According to r2SCAN+SOC, intermetallic Ta$_2$CrMn$_3$ (R-3m) (moments aligned in the same direction) has a near-Fermi-level density of states (DOS, window half-width ≈ 0.2 eV) of 0.788 states/eV per atom, a max. atomic spin moment m$_s$ of 1.943 μB and a maximum absolute local orbital moment of 0.023 μB.
At the rVV10 level, C$_{16}$H$_{22}$N$_2$O$_4$S (P1) (external pressure of 2 GPa) shows an a of 4.966 Å, a lattice constant b of 5.498 Å, a c-axis lattice parameter of 15.07 Å, a calculated density of 1.510 g cm⁻³, a mean nearest-neighbour (NN) spacing of 1.153 Å and a distance from hydrogen to the closest atom in its first coordination shell of 1.025 Å. When C16H22N2O4S (P1) is measured, a = 5.207, b = 5.876, c = 15.339 Å (single crystal, 173 K, single-crystal X-ray diffraction, on the paper's own axes).
At the r2SCAN+rVV10 level, MnCrO$_2$F$_2$ (Cmmm) shows an average volume per atom of 10.5 Å^3/atom.
At the HSE level, lutetium orthoniobate (P2/c) (same cell size and shape as BiNbO$_4$) shows a theoretical E$_{gap}$ of 5.01 eV.
At the r²SCAN level, ordered Sn$_{0.375}$Si$_{0.625}$ (Pmm2) (remark: doubtful: the gap is so narrow that the bands may be crossed or inverted) shows a theoretical direct band gap of 0.103 eV.
According to r²SCAN, intermetallic Hf$_4$Ru$_3$Zn (P4/mmm) (external pressure of 4 GPa) has a volumetric strain of -2.106 %.
At the SevenNet-l3i5 (machine-learned potential) level, LiNa$_2$F$_6$ (lithium sodium fluoride) (P321) (remark: doubtful: it relaxed to a cell whose proportions differ from the given one's by over 8%) shows an average volume per atom of 12.4 Å^3/atom.
At the PET-OMAD-S+D3(BJ) (machine-learned potential) level, La5Y3Sb8 (R-3m) shows an enthalpy of formation of -1.10 eV atom⁻¹.
At the GGA-PBEsol level, intermetallic LuPt$_2$Al$_2$ (P4/nmm) (+2% uniaxial deformation along [110]) shows a near-Fermi-level density of states (DOS, window half-width ≈ 0.2 eV) of 0.480 states/eV per atom, a ΔE vs. the undeformed cell of 3.147 meV atom⁻¹ and a σ (uniaxial, tension positive) of 2.484 GPa.
At the rVV10 level, V2S5 (Pmmn) shows an enthalpy of formation of -0.66 eV atom⁻¹.
At the r²SCAN level, Hf$_2$TiNi$_4$Ge$_4$ (hafnium titanium nickel germanide) (Immm) shows an a of 3.879 Å, a lattice constant b of 6.414 Å, a c-axis lattice parameter of 12.73 Å, a calculated density of 9.753 g cm⁻³, a mean nearest-neighbour (NN) spacing of 2.458 Å and a distance from germanium to the closest atom in its first coordination shell of 2.348 Å.
According to r2SCAN+rVV10, intermetallic ScCrW$_4$ (Cm) has an average volume per atom of 15.7 Å^3/atom.
According to r²SCAN, intermetallic TiCu$_5$ (F-43m) (+1% uniaxial deformation along [110]) has a near-Fermi-level density of states (DOS, window half-width ≈ 0.2 eV) of 0.668 states/eV per atom, a ΔE vs. the undeformed cell of 0.748 meV atom⁻¹ and a σ (uniaxial, tension positive) of 1.865 GPa.
According to HSE06+D3, CCl$_3$F$_3$Sn (C2/m) has an average volume per atom of 24.9 Å^3/atom.
At the rigid-ion Morse (force field) level, ZnCa$_2$BaSi$_2$O$_8$ (P-3m1) shows a lowest zone-centre optic mode frequency (negative when imaginary) of -174.8 1/cm.
At the PET-OMat-S (machine-learned potential) level, AlB2-type TaB2 (P6/mmm) shows an average volume per atom of 9.2 Å^3/atom. Measurements on TaB2 (P6/mmm) find a volume of 8.98 Å³/atom (diffraction).
According to r2SCAN+rVV10, BaLaO (barium lanthanum oxide) (P4/nmm) has a theoretical E$_{gap}$ of 0.00 eV.
At the PET-OMat-S+D3(BJ) (machine-learned potential) level, tetragonal trizinc diphosphide (+1.2% uniaxial deformation along [001]) shows an average volume per atom of 18.0 Å^3/atom. In the lab, unstrained Zn3P2 (P42/nmc) shows a volume of 18.59 Å³/atom (diffraction).
At the r²SCAN level, YGaCl$_6$ (yttrium gallium chloride) (Fm-3m) shows a Poisson's ratio ν$_H$ in the Hill approximation of 0.296, a v$_L$ (polycrystal) of 5.452 km s⁻¹, a transverse wave speed c$_T$ in a polycrystalline solid of 2.937 km s⁻¹ and a Debye temperature from elastic wave velocities of 310.8 K.
According to r²SCAN, Al$_4$Ga$_2$AsP$_5$ (P3m1) has a C$_{13}$ of 42.12 GPa, a C$_{33}$ of 178.1 GPa, a C$_{44}$ of 46.07 GPa, a Poisson's ratio ν$_H$ in the Hill approximation of 0.250, an empirically estimated Vickers hardness of 7.874 GPa and a v$_L$ (polycrystal) of 7.022 km s⁻¹.
According to SevenNet-l3i5 (machine-learned potential), intermetallic Ag$_3$Au$_5$Al$_6$ (Amm2) (external pressure of 7.5 GPa) has an average volume per atom of 15.9 Å^3/atom.
At the HSE level, delafossite PdCoO2 (R-3m) (+1.5% shear strain between [1-100] and [0001]) shows a theoretical E$_{gap}$ of 0.00 eV. When unstrained PdCoO2 (R-3m) is measured, the band gap is 0 eV (a metal, no gap).
At the MACE-MPA-0 (machine-learned potential) level, intermetallic Ti$_4$Ag$_3$ (I4/mmm) shows a C$_{44}$ of 57.91 GPa, a Poisson's ratio ν$_H$ in the Hill approximation of 0.351, a v$_L$ (polycrystal) of 4.882 km s⁻¹, a transverse wave speed c$_T$ in a polycrystalline solid of 2.341 km s⁻¹ and a Debye temperature from elastic wave velocities of 302.2 K.
At the HSE06+D3 level, alpha-tetrafluoromethane (C2/c) (external pressure of 0.5 GPa) shows a theoretical direct band gap of 12.03 eV.